{"compound": "trigonal SnPb2P2Se6", "space_group": "P3", "method": "DFT (PBEsol)", "v_t (polycrystal) [km/s]": 1.327, "Debye characteristic temperature from elastic data [K]": 147.7}
{"compound": "hexagonal Sc-Ir-Rh-Sn compound Sc3IrRh2Sn3 (10-10) surface", "space_group": "P-62m", "system": "6.4 Å film", "method": "HSE06 hybrid DFT", "calculated E_g [eV]": 0.00}
{"compound": "cubic Ta-Ru compound Ta3Ru", "space_group": "Fm-3m", "method": "DFT (PBEsol)", "DOS near E_F (about ±0.4 eV) [states/eV per atom]": 0.630}
{"compound": "PtCu5", "space_group": "Cm", "system": "neutral Cu vacancy (site 4 of 5), 36-atom cell, Cu-rich", "method": "HSE06 hybrid DFT", "remark": "doubtful: it includes the strain energy of another functional's geometry", "E_form [eV]": 1.13}
{"compound": "Cd3HgSeS3", "space_group": "Amm2", "method": "PBEsol+D3", "remark": "doubtful: the gap is so narrow that the bands may be inverted", "CBM effective mass [m_e]": 0.04}
{"compound": "orthorhombic Fe-Pd compound FePd5 (010) surface", "space_group": "Cmmm", "system": "22.9 Å film", "method": "DFT (PBEsol)", "DOS near E_F (about ±0.2 eV) [states/eV per atom]": 0.944, "spin polarization P close to the Fermi level [%]": -30.24, "largest on-site spin moment [Bohr magnetons]": 3.355}
{"compound": "FePdNi", "space_group": "I4mm", "system": "(100) surface, 3.9 Å film", "method": "HSE06 hybrid DFT", "work function Φ [eV]": 4.19}
{"compound": "orthorhombic Mn-Co-Al compound Mn2Co3Al (010) surface", "space_group": "Cmmm", "system": "17.8 Å film", "method": "DFT (PBEsol)", "E_surf [J m⁻²]": 3.06}
{"compound": "orthorhombic potassium sodium tantalum oxide (KNaTa2O6)", "space_group": "Amm2", "system": "neutral missing O atom (VO) (2-fold site), 40-atom cell", "method": "HSE06 hybrid DFT", "remark": "doubtful: the moment doesn't fit the electron count, so bands are partly filled on this k-mesh", "calculated largest energy gap near the Fermi level [eV]": 2.731, "calculated gap between the highest occupied and lowest unoccupied levels [eV]": 0.000, "M_tot per cell [Bohr magnetons]": 1.5, "largest on-site spin moment [Bohr magnetons]": 0.077}
{"compound": "rhombohedral tantalum niobium carbide (Ta3Nb4C7)", "space_group": "R-3m", "system": "P incorporated on the C sublattice (PC) (site 2 of 4), 4.76% P", "method": "HSE06 hybrid DFT", "DOS near E_F (about ±0.4 eV) [states/eV per atom]": 0.281}
{"compound": "Zr3CoGe2", "space_group": "Pnma", "system": "(001) surface, 15.6 Å film", "method": "DFT (PBEsol)", "DOS near E_F (about ±0.2 eV) [states/eV per atom]": 0.811}
{"compound": "BaZnIn4", "space_group": "Cmcm", "system": "(110) surface, 4.5 Å film", "method": "PET-OMAD-S (machine-learned potential)", "E_surf [J m⁻²]": 0.56}
{"compound": "MnAl", "space_group": "P4/mmm", "system": "(101) surface, 6.4 Å film", "method": "PBEsol+DMFT", "largest persistent d-electron local moment in the paramagnet [Bohr magnetons]": 2.870, "largest instantaneous d-shell magnetic moment [Bohr magnetons]": 3.182}
{"compound": "rhombohedral Co-Pd-Ni compound CoPdNi5 (11-20) surface", "space_group": "R3m", "system": "6.3 Å film", "method": "vdW-DF-C09", "magnetic moment per atom [μ_B/atom]": 0.80}
{"compound": "orthorhombic vanadium tungsten oxide (VW3O8)", "space_group": "Immm", "method": "r²SCAN-L", "magnetic moment per atom [μ_B/atom]": 0.06}
{"compound": "monoclinic lead selenide (Pb6Se5)", "space_group": "C2/m", "system": "(010) surface plane, 12.6 Å film", "method": "HSE06 hybrid DFT", "calculated direct gap E_g,dir [eV]": 0.679}
{"compound": "Ca3Ag2F8", "space_group": "P2/m", "system": "(100) surface, 13.3 Å film", "method": "HSE06 hybrid DFT", "electron affinity [eV]": 3.03}
{"compound": "tetragonal Ti-Co-Cu compound Ti5Co4Cu (110) surface", "space_group": "P4/mmm", "system": "6.2 Å film", "method": "DFT (PBEsol)", "DOS near E_F (about ±0.2 eV) [states/eV per atom]": 0.810, "spin polarization P close to the Fermi level [%]": 4.74, "largest on-site spin moment [Bohr magnetons]": 0.218}
{"compound": "TbTaO4", "space_group": "C2/c", "method": "HSE12", "largest on-site spin moment [Bohr magnetons]": 5.925, "experiment": "ordered moment = 7.5 μB (monoclinic fergusonite (M), for Tb, 1.5 K, powder neutron diffraction)"}
{"compound": "tetragonal Ta-Ir-Co-Al compound TaIrCoAl", "space_group": "P4mm", "system": "neutral Co-on-Ta antisite (CoTa), 32-atom cell", "method": "r2SCAN meta-GGA", "average outward displacement of the defect's nearest neighbors [Å]": -0.069, "maximum atomic displacement in the host lattice [Å]": 0.182}
{"compound": "tetragonal Sc-Au-Al compound Sc3AuAl2", "space_group": "P4/mmm", "method": "r2SCAN meta-GGA", "atomic volume [Å³ per atom]": 19.3}
{"compound": "orthorhombic yttrium scandium indium nitride (Y3Sc2InN6)", "space_group": "Cmmm", "method": "DFT (PBEsol)", "hole effective mass m_h* harmonically averaged over directions [m_e]": 0.412}
{"compound": "Nb5Mn4Ru", "space_group": "P4/mmm", "system": "(110) surface, 4.3 Å film", "method": "DFT (PBEsol)", "mean nearest-neighbour distance [Å]": 2.439, "height difference between the highest and lowest nuclei in the film [Å]": 2.275, "shortest interatomic distance [Å]": 2.412}
{"compound": "tetragonal Ba-Mg-Cu compound BaMgCu", "space_group": "P4/nmm", "system": "neutral missing Mg atom (VMg), 24-atom cell, from the pure elements", "method": "PET-OMat-S (machine-learned potential)", "remark": "doubtful: it relaxed to a cell whose proportions differ from the given one's by over 8%", "E_form [eV]": 1.11}
{"compound": "cubic La-Ag-Zn compound LaAgZn2", "space_group": "Fm-3m", "system": "Sn incorporated on the Zn sublattice (SnZn), 1 in 16", "method": "DFT-LDA", "DOS near E_F (about ±0.4 eV) [states/eV per atom]": 0.420}
{"compound": "monoclinic iridium monosilicide (100) surface", "space_group": "P21/c", "system": "8.4 Å film", "method": "r2SCAN meta-GGA", "E_surf [J m⁻²]": 1.75}
{"compound": "monoclinic Ba-Ga compound Ba3Ga2 (110) surface", "space_group": "C2/c", "system": "18.4 Å film", "method": "DFT (PBEsol)", "work function Φ [eV]": 2.32}
{"compound": "tetragonal La-Ag-Au-Sn compound La2AgAu3Sn4", "space_group": "P-4m2", "system": "neutral missing La atom (VLa), 30-atom cell", "method": "r²SCAN+SOC", "DOS near E_F (about ±0.4 eV) [states/eV per atom]": 0.386}
{"compound": "Bi2Se2Te", "system": "S incorporated on the Se sublattice (SSe) (6-fold site) in a sheet, 1 in 14", "method": "HSE06 hybrid DFT", "calculated largest energy gap near the Fermi level [eV]": 1.479, "calculated gap between the highest occupied and lowest unoccupied levels [eV]": 1.479}
{"compound": "Nb3Rh", "space_group": "Pm-3n", "method": "r2SCAN meta-GGA", "calculated E_g [eV]": 0.00, "experiment": "band gap = 0 eV (a metal, no gap)"}
{"compound": "trigonal zirconium niobium gallium carbide (Zr3NbGa2C2)", "space_group": "P3m1", "method": "DFT (PBEsol)", "remark": "without LO-TO splitting", "ω_max(Γ) [cm-1]": 601}
{"compound": "tetragonal potassium titanium niobium oxide (K2TiNbO6)", "space_group": "P4mm", "system": "Bi incorporated on the Ti sublattice (BiTi), 1 in 4", "method": "DFT (PBEsol)", "remark": "doubtful", "substitution energy E_sub [eV]": 5.80}